| Crystal | Space group | Theory | Remark | Atomic volume [A^3/atom] | experimental value |
|---|---|---|---|---|---|
| AlCuMg₂ | P4mm | EAM (force field) | - | 18.4 | - |
| MgPt5Zn4 | P4/mmm | PBEsol | - | 14.2 | - |
| Al₄GdGe₂Pt | C2/m | PBEsol | - | 19.3 | - |
| copper germanate (CuGeO₃) | C2/m | rVV10 | not the ground state | 11.9 | CuGeO3 (Pmma): volume = 11.95 Å³/atom (diffraction) |
| fluorite-type nickel disilicide | - | MACE-MPA-0 (machine-learned potential) | - | 13.5 | volume = 13.17 Å³/atom (diffraction) |
| CeHg | Pm-3m | r²SCAN | - | 27.6 | volume = 27.61 Å³/atom (diffraction) |
| Br₄Cl₂PdTl₂ | I4/mmm | PET-MAD-S 1.6 (machine-learned potential) | - | 28.9 | - |
| Al₃V₅ | I4/mmm | PBEsol | - | 13.7 | - |